Calculated properties

K3Cd2Cl7 (space group I4/mmm) by r²SCAN (remark: without LO-TO splitting) → highest Γ-point phonon frequency 257 cm^-1
TiMn2Ga (space group Fm-3m) by MACE-MPA-0 (machine-learned potential) (remark: without LO-TO splitting) → highest Γ-point phonon frequency 246 cm^-1
Li2AlBS4 (space group I-4) by r²SCAN (remark: without LO-TO splitting) → highest Γ-point phonon frequency 621 cm^-1
GaAl3P2Sb2 (space group R3m), +3.6% shear strain between [11-20] and [1-100] by r²SCAN (remark: without LO-TO splitting) → highest Γ-point phonon frequency 435 cm^-1
ordered Hf1.5Ti0.5Pd (space group P4mm), -2.4% biaxial strain in the (001) plane, other dimensions held by GGA-PBEsol (remark: without LO-TO splitting) → highest Γ-point phonon frequency 278 cm^-1
SrCu2Si (space group P63/mmc) by GGA-PBEsol (remark: without LO-TO splitting) → highest Γ-point phonon frequency 333 cm^-1
Ba2ZnWO6 (space group Fm-3m) by GGA-PBEsol (remark: without LO-TO splitting) → highest Γ-point phonon frequency 810 cm^-1; vs experiment: highest zone-centre phonon 822 cm⁻¹ (powder, Raman)
Mg2AgInTe4 (space group I-42m) by GGA-PBEsol (remark: without LO-TO splitting) → highest Γ-point phonon frequency 254 cm^-1